First-principles data

At the SevenNet-l3i5 (machine-learned potential) level, trigonal Nb4Ga2GeC (space group P-3m1, no. 164) (remark: doubtful: it relaxed to a cell whose proportions differ from the given one's by over 8%) shows a mean atomic volume of 16.3 Å^3/atom. At the PET-MAD-S 1.6+D3(BJ) (machine-learned potential) level, triclinic C22H12S4 (space group P-1, no. 2) (at 2 GPa) shows a mean atomic volume of 9.7 Å^3/atom. In experiments on C22H12S4 (P-1) at ambient pressure, the volume is 10.92 Å³/atom (93 K, diffraction). According to PET-MAD-S 1.6 (machine-learned potential), Sr2LuInTe4 (space group P2/m) (at 1 GPa) has a mean atomic volume of 33.5 Å^3/atom. According to DFT-PBEsol, orthorhombic Ti5C4N (space group Immm, no. 71) (+1.5% biaxial strain in the (010) plane) has a mean atomic volume of 10.0 Å^3/atom. According to r²SCAN+rVV10, trigonal ZnNi2Br6 (space group P-31m, no. 162) has a mean atomic volume of 23.9 Å^3/atom. According to HSE06+D3, triclinic CH3F2NOS (space group P-1, no. 2) (-2% biaxial strain in the (100) plane) has a mean atomic volume of 11.2 Å^3/atom. At the PET-OMat-S (machine-learned potential) level, hexagonal KScO2 (space group P63/mmc, no. 194) (at 10 GPa) shows a mean atomic volume of 12.9 Å^3/atom. According to MACE-MPA-0 (machine-learned potential), orthorhombic Zr2PdPtGe2 (space group Pmc21, no. 26) has a mean atomic volume of 17.4 Å^3/atom. At the MACE-MPA-0 (machine-learned potential) level, rhombohedral CuNbO3 (space group R-3, no. 148) shows a mean atomic volume of 12.0 Å^3/atom. Experimentally, CuNbO3 (C2/m) has a volume of 13.54 Å³/atom (diffraction). At the r²SCAN+rVV10 level, Ta8Co (space group I4/mmm) shows a mean atomic volume of 16.9 Å^3/atom. According to DFT-r2SCAN, tetragonal Ti2WAl2 (space group P4/mbm, no. 127) has a mean atomic volume of 16.0 Å^3/atom. According to DFT-PBEsol, r-TiAl2 (-0.8% biaxial strain in the (100) plane) has a mean atomic volume of 15.4 Å^3/atom. In experiments on unstrained TiAl2 (Cmmm), the volume is 16.09 Å³/atom (diffraction).